{"formula": "Ti2VTa2C5", "sg": "R-3m", "case": "-1.5% biaxial strain in the (0001) plane", "xc": "DFT-PBEsol", "energy difference ΔE with respect to the unstrained lattice [meV/atom]": 9.142, "direction-averaged in-plane stress σip (positive for tension) [GPa]": -9.876}
{"formula": "tetragonal hafnium(IV) oxide", "xc": "DFT-PBE", "a-axis length [angstrom]": 3.589, "c-axis length [angstrom]": 5.229, "ρ [g/cm³]": 10.38, "experiment": "HfO2 (phase not stated): density 10.2 g/cm³"}
{"formula": "PdAu2Sn", "sg": "Fm-3m", "xc": "RPBE", "formation enthalpy [eV atom⁻¹]": -0.12}
{"formula": "LaIr3Si2", "sg": "P6/mmm", "xc": "PET-MAD-S 1.6 (machine-learned potential)", "formation enthalpy [eV atom⁻¹]": -1.02}
{"formula": "ordered PtGe0.125Si0.875", "sg": "Cm", "case": "+0.5% biaxial strain in the (010) plane", "xc": "LAK", "near-Fermi-level density of states (DOS, window half-width ≈ 0.4 eV) [states/eV per atom]": 0.245}
{"formula": "KI", "sg": "Cmcm", "xc": "PET-MAD-S 1.6 (machine-learned potential)", "atomic volume [Å3/atom]": 41.5, "experiment": "KI (Fm-3m): volume 44.09 Å³/atom (diffraction)"}
{"formula": "HfNbN2", "sg": "P-6m2", "xc": "SevenNet-0 (machine-learned potential)", "remark": "without LO-TO splitting", "top zone-centre optical mode [cm⁻¹]": 604}
{"formula": "AlSb2AsTe5", "sg": "P3m1", "xc": "rev-vdW-DF2", "atomic volume [Å3/atom]": 29.5}